Task: estimate the TM result for TiWSi2 (titanium tungsten silicide) [Pmn21, orthorhombic].
Answer: E_f -0.52 eV atom⁻¹

Task: estimate the BEEF-vdW result for BrHLu [R-3m, rhombohedral].
Answer: E_f -1.21 eV atom⁻¹

Q: What does r2SCAN+SOC give for Cu2HgSeSiTe3 [Cm, monoclinic] (remark: doubtful: it includes the strain energy of another functional's geometry)?
A: The E_f is -0.19 eV atom⁻¹.

Q: What does HSE06 hybrid DFT give for ScGaO3 (scandium gallium oxide) [Pcca, orthorhombic]?
A: The E_f is -2.77 eV atom⁻¹.

Q: What does r2SCAN meta-GGA give for BePbSn2Te4 (beryllium lead tin telluride) [P2/m, monoclinic]?
A: The E_f is -0.13 eV atom⁻¹.

Q: What does r2SCAN+D4 give for K3NaAg2Te3 (potassium sodium silver telluride) [Amm2, orthorhombic]?
A: The E_f is -0.83 eV atom⁻¹.

Task: estimate the RPA@r2SCAN result for AsClSe [P21/m, monoclinic].
Answer: E_f -0.37 eV atom⁻¹

Task: estimate the r2SCAN meta-GGA result for infinite-layer SrCuO2 [P4/mmm].
Answer: E_f -1.93 eV atom⁻¹

Task: estimate the TM result for GaIBr [C2/m] (remark: doubtful: it includes the strain energy of another functional's geometry).
Answer: E_f -0.75 eV atom⁻¹

Task: estimate the DFT (PBEsol) result for ZrTa5Pt2 [P-4m2].
Answer: E_f -0.45 eV atom⁻¹

Q: What does AM05 give for Se3SnTeZn3 [Pm, monoclinic]?
A: The E_f is -0.44 eV atom⁻¹.

Task: estimate the r2SCAN meta-GGA result for In2Al3As4Sb [Cm].
Answer: E_f -0.46 eV atom⁻¹

Task: estimate the PET-MAD-S 1.6 (machine-learned potential) result for MgSSeTeZn2 [C2, monoclinic].
Answer: E_f -0.99 eV atom⁻¹

Task: estimate the PET-OMat-S (machine-learned potential) result for the Fe-Pb compound FePb2 [I4/mcm, tetragonal].
Answer: E_f 0.31 eV atom⁻¹

Task: estimate the HSE06 hybrid DFT result for GeTe4Zn2 [I-42m, tetragonal].
Answer: E_f -0.37 eV atom⁻¹

Task: estimate the RPA@r2SCAN result for YTi2N3 (yttrium titanium nitride) [P-3m1, trigonal].
Answer: E_f -1.72 eV atom⁻¹

Task: estimate the mBEEF result for KLi2Sb (potassium lithium antimonide) [R-3m, rhombohedral].
Answer: E_f -0.66 eV atom⁻¹

Task: estimate the r2SCAN meta-GGA result for InGa5AlSb7 (indium gallium aluminum antimonide) [R3m, rhombohedral].
Answer: E_f -0.23 eV atom⁻¹

Task: estimate the OFR2 result for CrB-type HfPt (remark: doubtful: it includes the strain energy of another functional's geometry).
Answer: E_f -1.18 eV atom⁻¹
Experimentally, it has a formation enthalpy of -226 kJ/mol (experimental value quoted from Gachon et al.).

Task: estimate the DFT (PBEsol) result for ordered ScTiSi0.25Ge0.75 [I4mm, tetragonal].
Answer: E_f -0.77 eV atom⁻¹

Task: estimate the DFT (PBEsol) result for Ga2Sc3N5 [C2/m].
Answer: E_f -1.26 eV atom⁻¹

Q: What does MS0 give for BaLu2S4 (barium lutetium sulfide) [Fd-3m, cubic]?
A: The E_f is -2.18 eV atom⁻¹.

Q: What does BEEF-vdW give for AsBi3S2Se4 [Cm, monoclinic]?
A: The E_f is -0.33 eV atom⁻¹.

Q: What does DFT-LDA give for the Nb-Pt-Ga compound NbPtGa [F-43m, cubic]?
A: The E_f is -0.62 eV atom⁻¹.